Computed values

Crystal & Space group & System & Theory & Remark & Result & lab value \\
\hline
CN4Nb3Ta2 & P-6m2, #187 & Mo-for-Nb substitution (MoNb) (site 2 of 2), sublattice concentration 1/12 & mBEEF & - & energy of substitution 1.27 eV & - \\
L11-ordered AuCu & - & (10-10) surface plane, 12.2 Å thick film & r²SCAN & - & calculated bandgap energy 0.00 eV & - \\
orthorhombic perovskite lanthanum yttrium oxide & - & - & GGA-PBEsol & doubtful & hole eff. mass (directional harmonic avg.) 2.037 m₀ & - \\
Au4In & C2/m, #12 & neutral In-site vacancy (VIn), indium-rich, 30 atoms/cell & SevenNet-l3i5 (machine-learned potential) & - & formation energy E_f 0.92 eV & - \\
TeSO4 & Ima2 & - & GGA-PBEsol & - & CBM effective mass 0.59 m₀ & - \\
Cs2FeH6Mg & P-3m1, #164 & - & r²SCAN & - & elastic constant C44 7.62 GPa; Voigt-Reuss-Hill Poisson ratio ν_VRH 0.255; v_L (polycrystal) 3.373 km/s; aggregate shear-wave velocity V_S 1.933 km/s; Debye temperature derived from elastic moduli 251.6 K & - \\
thortveitite-type scandium pyrogermanate & - & Lu-for-Sc substitution (LuSc), sublattice concentration 1/8 & HSE & - & calculated largest spacing between adjacent energy levels near the Fermi level 6.212 eV; calculated HOMO-LUMO energy gap ΔE_HL 6.212 eV & - \\
CdSSeZn & Pmn21, #31 & (100) surface plane, 14.2 Å thick film & HSE & - & calculated min. direct gap 2.613 eV & Cd0.5Zn0.5S0.5Se0.5 (wurtzite, P63mc): band gap 2.43 eV (film, 300 K, optical transmission) \\
Ge3Se3SnTe & Cm, #8 & (010) surface plane, 4.1 Å thick film & GGA-PBEsol & - & specific surface energy 0.27 J m⁻² & - \\
zinc-blende GaAs & F-43m & Na substituting for Ga, 1 in 16 & GGA-PBEsol & doubtful: the moment doesn't fit the electron count, so bands are partly filled on this k-mesh & net μ_spin per cell 0.889 μ_B; highest spin moment of any atom 0.062 μ_B & - \\
La6Al2O & Fm-3m & neutral La-on-Al antisite, 36-atom cell & v2-sregTM & - & density of electronic states g(E) within roughly 0.4 eV on either side of the Fermi level 1.200 states/eV per atom & - \\
Al2CoCuRu2 & P4/mmm, #123 & (110) surface plane, 4.1 Å thick film & HSE & - & calculated bandgap energy 0.00 eV & - \\
Hf4N3Zn & P63/mmc, #194 & - & r2SCAN+rVV10 & - & density of electronic states g(E) within roughly 0.4 eV on either side of the Fermi level 0.316 states/eV per atom & - \\
Sc6S5 & C2/m & (110) surface, 10.3 Å film & GGA-PBEsol & - & vacuum work function 2.93 eV & - \\
Cs2KMoBr4Cl2 & I4/mmm & - & revTPSS & doubtful & hole eff. mass (directional harmonic avg.) 3.066 m₀ & - \\
Br6KNa2Sc & R3, #146 & neutral Br-site vacancy (VBr) (next to 1 Sc), periodic cell with 40 atoms & r²SCAN & - & net μ_spin per cell 1 μ_B; highest spin moment of any atom 0.385 μ_B & - \\
Au2PdPt3Zn2 & I4mm, #107 & - & r2SCAN+SOC & - & density of electronic states g(E) within roughly 0.4 eV on either side of the Fermi level 0.392 states/eV per atom & - \\
C8Hf3NbTa4 & Cm, #8 & P-for-C substitution (PC) (site 2 of 8), sublattice concentration 1/24 & r2SCAN+D3(BJ)-ATM & - & energy of substitution 1.26 eV & - \\
In2Sb2S3Te3 & Pm & - & rev-vdW-DF2 & - & volume per atom 27.6 Å3/atom & - \\
Ta10Nb2Ru3 & Cm & - & r2SCAN+D3(BJ) & doubtful: it includes the strain energy of another functional's geometry & ΔH_f -0.24 eV per atom & - \\
calcium metavanadate & C2/m, #12 & Sn-for-vanadium substitution (Sn_V), sublattice concentration 1/6 & MGGAC & - & net μ_spin per cell 0.978 μ_B; highest spin moment of any atom 0.757 μ_B & - \\
GdFeO3-type lanthanum titanium trioxide & - & - & PBEsol+DMFT & - & largest paramagnetic-state d-shell local moment at long times 0.433 μ_B; maximum equal-time d-shell moment 1.350 μ_B & - \\
BiLiSr & P4/nmm, #129 & (100) surface plane, 12.0 Å thick film & PBEsol+D3 & - & ionization potential 3.48 eV & - \\
Ba2CaMgPt4Ga4 & C2/m & - & GGA-PBEsol & - & theoretical density 8.832 g/cm^3; mean nearest-neighbour distance 2.764 Å; unit cell dimension a 16.99 Å; unit cell dimension b 4.455 Å; cell parameter along the c axis 7.792 Å; conventional-cell β 116.9 degrees & - \\